Computed values

vdW-DF3-opt1 gives the (010) surface plane of orthorhombic GeNb₅ (space group Cmmm, orthorhombic) (20.3 Å film) a mean density of states in a window of roughly ±0.2 eV centred on EF of 1.028 states/eV per atom.
hybrid DFT (HSE06) predicts that orthorhombic Ag₃Au₂ (space group Fdd2, orthorhombic) has a mean density of states in a window of roughly ±0.2 eV centred on EF of 0.237 states/eV per atom.
WC predicts that tetragonal AgAl₂V (space group P4/mmm, tetragonal) has a mean density of states in a window of roughly ±0.2 eV centred on EF of 0.416 states/eV per atom and an average Fermi velocity of 4.134 10⁵ m/s.
hybrid DFT (HSE06) gives the (100) surface plane of monoclinic Ag₃Au₄Sn₂ (space group C2/m, monoclinic) (13.1 Å film) a mean density of states in a window of roughly ±0.2 eV centred on EF of 0.256 states/eV per atom.
DFT (PBEsol) predicts that monoclinic CrTe₄Ti₂ (space group C2/m, monoclinic) has a mean density of states in a window of roughly ±0.2 eV centred on EF of 0.698 states/eV per atom, a spin polarisation near the Fermi level of 18.23 % and a maximum site-projected spin moment of 2.988 μB.
When NiFe (alloy, Fm-3m) is measured, the ordered moment is 2.6 μB (for Fe, neutron diffuse scattering). DFT (PBEsol) predicts that NiFe (space group P4/nmm) has a mean density of states in a window of roughly ±0.2 eV centred on EF of 0.954 states/eV per atom, an average Fermi velocity of 3.005 10⁵ m/s and a maximum site-projected spin moment of 2.395 μB.
DFT (r2SCAN) predicts that the (112̄0) surface plane of rhombohedral CoCu₃Ni₃ (space group R3m, rhombohedral) (3.7 Å film) has a mean density of states in a window of roughly ±0.2 eV centred on EF of 0.651 states/eV per atom, a spin polarisation near the Fermi level of -57.71 % and a maximum site-projected spin moment of 2.093 μB.
DFT (PBEsol) gives the (112̄0) surface plane of trigonal BaLaSi₂Zn₂ (space group P3̄m1, trigonal) (6.4 Å film) (remark: doubtful) a mean density of states in a window of roughly ±0.2 eV centred on EF of 0.714 states/eV per atom.